First-principles data

K2Ca(CO3)2 (R-3m) was studied in revPBE+D3, where its atomic volume equals 14.1 Å^3/atom. Measurements on K2Ca(CO3)2 (R-3m) find a volume of 13.83 Å³/atom (diffraction).
lead hexaferrite (PbFe12O19) was studied in RPBE, where its spin moment of iron equals 3.64 μB and its spin moment of oxygen equals 0.41 μB.
Within vdW-DF-cx, Heusler Ru2TiSi is found to have a calculated Eg of 0.00 eV. As measured, it has a band gap of 0.24 eV (polycrystal).
Within r²SCAN, Reuss's bound at 300 K, fcc Ca (Fm-3m, #225) is found to have a bulk modulus of 17 GPa. Experimentally, Ca (Fm-3m) has a bulk modulus of 18.4 GPa (quoted experiment).
Within revPBE+D3, trigonal Se (P3221) is found to have an atomic volume of 23.4 Å^3/atom. In the lab, it shows a volume of 27.10 Å³/atom (diffraction).
the calcium tungsten oxide CaWO4 (I4_1/a, #88) (r²SCAN-relaxed geometry) was studied in r²SCAN with spin-orbit coupling, by independent particles and with the shift to HSE06's gap, where absorption reaches 1 per μm, where its calculated optical gap E_opt equals 5.86 eV.
Within r²SCAN+rVV10, the cesium copper zirconium sulfide CsCuZrS3 (Cmcm, #63) is found to have a calculated Eg of 0.84 eV. Measurements on it find a band gap of 1.42 eV (diffuse reflectance).
Within r²SCAN, Heusler Mn2VAl is found to have a total magnetic moment per atom of 1.05 Bohr magnetons per atom. Experiment gives it a saturation moment per atom of 0.485 μB (L21, 5 K).
Within PBE0, delafossite CuInO2 (R-3m) is found to have a formation energy of -1.24 eV/atom.
Within r²SCANh, RbSb (P212121) is found to have a calculated lowest direct bandgap of 1.24 eV. Measurements on it find a band gap of 0.88 eV.
Within PBE, CdCl2-type CoCl2 (R-3m) is found to have a calculated Eg of 0.39 eV. Experiment gives it an optical gap of 3.35 eV (single crystal, charge-transfer absorption edge).
Bi4GeTe7 (P-3m1, #164) was studied in PBE0, where its calculated Eg equals 1.73 eV. Experiment gives it a band gap of 0.21 eV (powder, temperature dependence of resistivity in the intrinsic region).
Within HSEsol, zircon-type ZrSiO4 is found to have a unit-cell parameter a of 6.573 Å and a lattice parameter c of 5.939 Å. Measurements on it find a = 6.6, c = 5.98 Å (zircon, single crystal, high (undamaged) zircon).
bunsenite (NiO) was studied in r²SCAN+U, with HSE06's ε∞, where its frequency of the highest optical mode at Γ with LO–TO splitting equals 593 cm-1 and its longitudinal optical phonon frequency at the Γ point equals 593 cm-1. Experiment gives it a zone-centre LO phonon of 580 cm⁻¹ (298 K, green NiO, infrared).
Within r²SCAN, γ-CuBr (F-43m, #216) is found to have a second-order elastic constant C33 of 58.3 GPa, a second-order elastic constant C44 of 18.7 GPa and a second-order elastic constant C66 of 18.7 GPa. When it is measured, the C44 is 14.7 GPa.
Within BEEF-vdW, intermetallic Y5Sn3 (P6_3/mcm, #193) is found to have a total magnetic moment per atom of 0.00 Bohr magnetons per atom.
zinc-blende HgSe was studied in BLYP, where its atomic volume equals 33.0 Å^3/atom. Experimentally, it has a volume of 28.15 Å³/atom (diffraction).
B2 TiNi (Pm-3m, #221) was studied in vdW-DF-cx, where its unit-cell parameter a equals 2.975 Å. In experiments on it, a = 3.01 Å (A2, probably ordered as B2 type).
rock-salt MgS (Fm-3m) was studied in HSE06, where its unit-cell parameter a equals 5.197 Å. In experiments on it, a = 5.19 Å (cF8).
beta-FeSO4 was studied in r²SCAN0, where its unit-cell parameter a equals 8.690 Å, its cell length b equals 6.769 Å and its lattice parameter c equals 4.782 Å. Measurements on it find a = 8.704, b = 6.801, c = 4.787 Å (293 K, diffraction, on the paper's own axes).
NaAsS2 (P21/c) was studied in RPBE (remark: it relaxed far from the starting structure), where its atomic volume equals 27.5 Å^3/atom. Experimentally, NaAsS2 (P21/c) has a volume of 23.00 Å³/atom (diffraction).
tetragonal SrC2 (I4/mmm, #139) was studied in PBE0, where its calculated lowest direct bandgap equals 4.57 eV.
the sodium ytterbium sulfide NaYbS2 (R-3m, #166) (r²SCAN-relaxed geometry) was studied in HISS, where its calculated Eg equals 2.93 eV. Experimentally, it has a band gap of 2.7 eV (optical absorption).
Within HSE06, B2 RuGa (Pm-3m, #221) is found to have a total magnetic moment per atom of 0.12 Bohr magnetons per atom.